[DFT-PBEsol] ZrPdNi2Si4 (Pm), +1.5% biaxial strain in the (001) plane: calculated band gap = 0.00 eV
[DFT-PBE] Al2ScYN4 (Cmmm), at 12 GPa: volume = 10.6 Å³ per atom
[rev-vdW-DF2] wurtzite ZnO (P63mc): shear modulus (Hill average) = 40.44 GPa, Young's modulus (Hill average) = 110.4 GPa, energy relative to the P42/mnm structure = -32.82 meV/atom, Poisson's ratio (Hill average) = 0.365, longitudinal speed of sound in a polycrystal = 5.852 km/s; vs measured: shear modulus 46.8 GPa (zincite, single crystal, 298 K), Young's modulus 124 GPa (wurtzite, Voigt average from measured single-crystal stiffnesses), Poisson's ratio 0.358 (single crystal), longitudinal speed of sound 6350 m/s
[r2SCAN+rVV10] Ti3NbC2Si2 (Pmm2) (remark: doubtful: it includes the strain energy of another functional's geometry): formation energy = -0.32 eV per atom
[Stillinger-Weber (force field)] Hg6S5Se (P3m1): volume = 25.6 Å³ per atom
[DFT-PBEsol] ordered In0.5Ga0.5S (I222): volume = 22.1 Å³ per atom
[DFT (LDA)] ordered GeZr0.5Ti0.5O3 (Fm-3m) (remark: doubtful): hole mass (harmonic mean over directions) = 1.535 m_e
[AM05] NaCl-type InTe, at 4 GPa: volume = 27.7 Å³ per atom; vs measured: InTe (Fm-3m) at ambient pressure: volume 29.22 Å³/atom (diffraction)
[PET-MAD-S 1.6 (machine-learned potential)] AlTi2Hf2N3 (P63/mmc), +2% biaxial strain in the (0001) plane: volume = 12.8 Å³ per atom
[DFT-PBEsol] ordered InTe0.5S0.5 (P4/mmm): lattice constant a = 4.185 Å, lattice constant c = 5.889 Å, density = 6.267 g/cm³, mean distance to the nearest neighbour = 2.945 Å
[LDA (VWN)] BiBe2Br (P3m1): density of states within about 0.2 eV of the Fermi level = 0.179 states/eV per atom
[DFT-PBE] NbAs (I41md): elastic constant C44 = 64.86 GPa
[PBE+D3(BJ)] InGaAlAs3 (P1): calculated band gap = 0.73 eV
[DFT-r2SCAN] Sr2Fe2Ni5F18 (P-1): magnetic moment = 0.22 μB per atom
[DFT (LDA)] AlScLa2O6 (C2/m), +1.5% biaxial strain in the (100) plane: calculated smallest direct gap = 3.930 eV
[DFT-PBEsol] Ag3Cd (Pnnm), -0.5% biaxial strain in the (100) plane: longest distance from Ag to its first shell of neighbours = 2.928 Å, strain normal to the (100) plane = 0.521 %
[DFT-r2SCAN] ordered Ba0.5Sr0.5MnO3 (P-6m2), spins ferromagnetic: magnetic moment = 0.60 μB per atom
[GFN1-xTB (tight binding)] ordered In0.5Ga0.5N (Pmn21), -2% uniaxial strain along [010]: volume = 14.8 Å³ per atom
[DFT-r2SCAN] L21 MnNi2Si: bulk modulus = 193 GPa
[WC] TiSrO3 (R3m) (remark: doubtful: it includes the strain energy of another functional's geometry): energy relative to the P4mm structure = -0.03 meV/atom
[DFT-PBE] Zr2PbBaO6 (P4/mmm), -0.5% biaxial strain in the (001) plane (remark: doubtful): hole mass (harmonic mean over directions) = 1.604 m_e
[DFT-r2SCAN] PtPdSi2 (Pmn21), -1.5% uniaxial strain along [100]: lattice constant a = 3.510 Å, lattice constant b = 5.609 Å, lattice constant c = 6.053 Å, density = 9.967 g/cm³, mean distance to the nearest neighbour = 2.429 Å, shortest distance from Pd to its first shell of neighbours = 2.418 Å
[DFT-PBE] In4SbBi3 (Pmma), +2.25% shear strain between [100] and [001] (remark: doubtful): energy relative to the unstrained cell = 0.757 meV/atom
[TPSS] RuIr (P4/mmm): calculated band gap = 0.00 eV
[HSE06@PBE] Ga7AlP3As5 (Pm), +2% biaxial strain in the (001) plane: calculated band gap = 1.42 eV
[DFT-PBE] trigonal Bi2Pt (P31m): volume = 27.5 Å³ per atom; vs measured: Bi2Pt (Pa-3): volume 25.08 Å³/atom (diffraction)
[DFT-r2SCAN] marcasite FeS2 (Pnnm), -2% biaxial strain in the (001) plane: volume = 13.1 Å³ per atom; vs measured: unstrained FeS2 (Pnnm): volume 13.61 Å³/atom (diffraction)
[rVV10] MoHf2SnS8 (P3m1), at 8 GPa: density of states within about 0.4 eV of the Fermi level = 0.207 states/eV per atom
[DFT-PBE] NiPtFeMn (Pmmm), +1.5% biaxial strain in the (010) plane (remark: not the ground state): magnetic moment = 1.40 μB per atom
[PET-OMat-S (machine-learned potential)] Fe3CoB2 (Fmm2), -1.6% biaxial strain in the (010) plane: energy relative to the unstrained cell = 6.415 meV/atom, mean in-plane stress, positive in tension = -7.251 GPa
[PET-OMat-S (machine-learned potential)] ordered GaAs0.8Sb0.2 (Cm), +4.5% uniaxial strain along [010], other dimensions held: energy relative to the unstrained cell = 16.00 meV/atom, uniaxial stress, positive in tension = 4.336 GPa
[LAK] VTi2TaSi4 (Pmm2), at 12 GPa: density of states within about 0.2 eV of the Fermi level = 0.467 states/eV per atom